Computed values

| Crystal | Space group | System | Functional | Remark | V/N [Å3/atom] | measured |
|---|---|---|---|---|---|---|
| NaBSe2 | I-42d | - | PBEsol+D3(BJ) | - | 18.6 | - |
| Ba2AuAg3Ge4 | #115 | - | r²SCAN | - | 23.0 | - |
| U2Fe3Si | #194 | - | PBEsol | - | 13.6 | - |
| PrPtPdGa | #186 | - | PET-OMat-S (machine-learned potential) | - | 20.6 | - |
| KCrS2O8 | #147 | - | OFR2 | - | 12.8 | - |
| K2CdGe | #63 | under 1 GPa | MACE-MPA-0 (machine-learned potential) | - | 32.3 | - |
| MoTiGaC | #164 | - | r²SCAN | - | 13.4 | - |
| TiPt2S3Se3 | P3m1 | - | r²SCAN+D3(BJ) | - | 20.5 | - |
| Y3AlN | Pm-3m | - | N12 | - | 21.1 | - |
| ordered Ge0.75Si0.25 | #12 | uniaxial strain ε = +0.5% along [100] | MACE-MPA-0 (machine-learned potential) | - | 22.6 | - |
| α-YDS | #2 | uniaxial strain ε = +1% along [001] | PBEsol | - | 11.9 | unstrained Y2Si2O7 (P-1): volume 11.89 Å³/atom (diffraction) |
| NbMoSi2C4 | #156 | - | HSE06 | - | 11.9 | - |
| Y2Au6Al | C2/m | - | PBEsol | doubtful: it relaxed to a cell whose proportions differ from the given one's by over 8% | 19.5 | - |
| C22H10Cl4N2 | #2 | under 6 GPa | BEEF-vdW | - | 10.2 | C22H10Cl4N2 (P-1) at ambient pressure: volume 12.57 Å³/atom (174 K, diffraction) |
| silicon(IV) selenide (SiSe2) | #72 | uniaxial strain ε = +0.75% along [100] | SevenNet-l3i5+D3(BJ) (machine-learned potential) | - | 26.5 | unstrained SiSe2 (Ibam): volume 28.28 Å³/atom (diffraction) |
| SrCaMoO5 | #1 | - | PBEsol | - | 15.9 | - |